DFT results

A neutral Ga vacancy defect (Vac_Ga) (site 1 of 6) in Ga6P3As2Sb (Cm) (36-atom simulation cell) was studied in r2SCAN, where its calculated largest gap near EF equals 0.883 eV and its calculated energy gap between occupied and unoccupied states equals 0.000 eV. Within r2SCAN+rVV10, a neutral Ga vacancy defect (Vac_Ga) (site 4 of 6) in Ga6NPAs4 (Cm) (36-atom simulation cell) is found to have a calculated largest gap near EF of 0.454 eV and a calculated energy gap between occupied and unoccupied states of 0.000 eV. An As dopant on a Se site (As_Se) (site 7 of 7) in Mg3Zn4Se7 (R3m) (1-in-21 replacement) was studied in PBEsol, where its calculated largest gap near EF equals 1.126 eV and its calculated energy gap between occupied and unoccupied states equals 0.000 eV. A Sc dopant on a Ta site (Sc_Ta) in M-yttrium tantalate (C2/c) (1-in-4 replacement) was studied in DD-RSH-CAM (remark: doubtful), where its calculated largest gap near EF equals 3.670 eV. In experiments on undoped YTaO4 (C2/c), the band gap is 5.0 eV (transmittance).